r²SCAN+rVV10 predicts that ordered Ga0.5Al1.5Te3 in P1, #1 has a calculated density of 4.79 g/cm^3, an energy relative to the most stable decomposition products of 7 meV per atom and a cohesive energy (E_coh) of 3.41 eV per atom.
r²SCAN+U predicts that orthorhombic Cr2Mo3O12 in Pbcn, #60 has a bulk modulus B of 43 GPa. Experimentally, Cr2Mo3O12 (monoclinic P2_1/a (alpha), P21/c) has a bulk modulus of 28.7 GPa (high-pressure synchrotron powder XRD).
r²SCAN+rVV10 gives Hg2Zn2Se3S in C2 a mean atomic volume of 24.6 A^3/atom.
r²SCAN predicts that the (0001) facet of GaIrMn in P63/mmc, #194 has a surface formation energy of 1.37 J/m2.